First-principles data

PBEsol predicts that titania-II [Pbcn, orthorhombic] (remark: without LO-TO splitting) has a highest zone-center phonon of 804 cm⁻¹. Experimentally, TiO2 (rutile, P42/mnm) has a highest zone-centre phonon of 826 cm⁻¹ (Raman).
CHGNet 0.3.0 (machine-learned potential) gives Ga2AlN3 [Immm] (+1% uniaxial strain along [001]) an energy relative to the unstrained cell of 0.540 meV/atom and a uniaxial stress, positive in tension of 2.026 GPa.
PBEsol predicts that rhombohedral Co2Ni2Ag [R-3m, rhombohedral] has a volume of 11.8 Å³ per atom.
PBE gives rhombohedral InBN2 [R3m, rhombohedral] (remark: doubtful: the cell is unstable against strain in DFT) an elastic constant C11 of -928.0 GPa, an elastic constant C12 of 1255 GPa, an elastic constant C13 of 102.1 GPa, an elastic constant C33 of 503.4 GPa and an elastic constant C44 of 20.88 GPa.